| crystal | space group | case | measured | functional | remark | result |
|---|---|---|---|---|---|---|
| Na$_2$Ga$_2$Se$_3$Te | #156 | - | - | rev-vdW-DF2 | - | average volume per atom 28.4 A^3/atom |
| Pb$_2$TiSnO$_6$ | #107 | -2% uniaxial strain along [100] | - | LAK | - | calculated band gap 3.17 eV |
| InCuO | #15 | at 5 GPa | - | GGA-PBEsol | doubtful: the average over energy may be far from the value at the Fermi level itself, and can even change the other way | average DOS within approximately ±0.4 eV of the Fermi level 0.205 states/eV per atom |
| Ir | - | - | bulk modulus = 341 GPa (fcc, powder, 300 K, XRD in diamond-anvil cell) | vdW-DF2 | - | bulk modulus K 244 GPa |
| NbZr$_4$N$_5$ | #71 | - | - | GGA-PBE | doubtful: it includes the strain energy of another functional's geometry | formation energy per atom -1.59 eV atom⁻¹ |
| Pb3HfZr2O9 | Cmmm | - | - | LDA | - | average volume per atom 13.8 A^3/atom |
| CuScO2 | P63/mmc | on the lattice of CuInO2 | - | MACE-MPA-0 (machine-learned potential) | - | bulk modulus K 85 GPa |
| InGaTe$_2$ | - | two-dimensional crystal | - | GGA-PBEsol | doubtful | IP 5.38 eV |
| CaVS$_3$ | #99 | spins alternating (001) planes | - | GGA-PBE | doubtful | energy relative to the ferromagnetically initialized configuration 18.06 meV per V atom |
| CsCl-type YRh | - | -2.25% uniaxial strain along [001] | - | LDA | - | softest optical mode frequency at q = 0 (negative if unstable) 148.6 cm-1 |
| Li$_3$Au | #225 | - | - | PBE+SOC | - | average DOS within approximately ±0.2 eV of the Fermi level 0.312 states/eV per atom; average v$_F$ 7.159 10⁵ m/s |
| Sn$_2$HgSe$_3$ | #164 | - | - | PET-OMat-S (machine-learned potential) | - | elastic constant C$_{44}$ 2.69 GPa; Poisson's ratio (Hill) 0.421; isotropic aggregate V$_P$ 2.499 km s⁻¹; S-wave velocity of the polycrystalline material 0.924 km s⁻¹; Debye temperature from elastic constants 104.4 K |
| Sc$_2$AlGaO$_6$ | #8 | - | - | optB88-vdW | doubtful | harmonic mean of the directional hole effective masses 2.362 m₀ |
| CuNbO$_3$ | #167 | -2% uniaxial strain along [11-20] | - | GGA-PBE | doubtful: the gap is so narrow that the bands may be inverted | conduction-band effective mass 0.47 m₀ |
| Hf$_4$CN$_3$ | #65 | - | - | r²SCAN | - | average volume per atom 11.7 A^3/atom |
| SnGeO$_4$ | #14 | -1% biaxial strain in the (001) plane | - | HSE06@PBE | - | calculated band gap 2.97 eV |
| GeSi$_7$ | #146 | -3% biaxial strain in the (0001) plane | - | PET-OMat-S (machine-learned potential) | - | average volume per atom 18.1 A^3/atom |
| Ru$_2$GeSi | #4 | -1.5% uniaxial strain along [010] | - | r²SCAN | - | average volume per atom 13.6 A^3/atom |
| CuZr | #221 | -1.6% uniaxial strain along [110] | - | GGA-PBEsol | - | average DOS within approximately ±0.2 eV of the Fermi level 1.339 states/eV per atom; average v$_F$ 3.072 10⁵ m/s; strain energy E$_s$ 0.923 meV/atom |
| GaAl4PAs4 | R3m | +2% biaxial strain in the (0001) plane | - | PET-OMat-S+D3(BJ) (machine-learned potential) | - | strain energy E$_s$ 8.856 meV/atom; average of the two in-plane principal stresses (tension taken as positive) 3.106 GPa |
| InGa$_3$S$_4$ | #156 | - | - | HSE06@PBE | - | calculated band gap 2.18 eV |
| Fe$_2$Co$_2$PtAu$_3$ | #99 | - | - | MACE-MPA-0 (machine-learned potential) | - | softest optical mode frequency at q = 0 (negative if unstable) 58.38 cm-1 |
| Y$_3$ScCu$_4$ | #229 | +3% biaxial strain in the (001) plane | - | GGA-PBEsol | doubtful | strain energy E$_s$ 12.88 meV/atom |
| 4H-SiC | - | -1% biaxial strain in the (0001) plane | unstrained SiC (4H, P63mc): electron mass = 0.4 m_e (per valley with 3 valleys, used for Richardson constant on (0001)) | LDA | - | conduction-band effective mass 0.35 m₀ |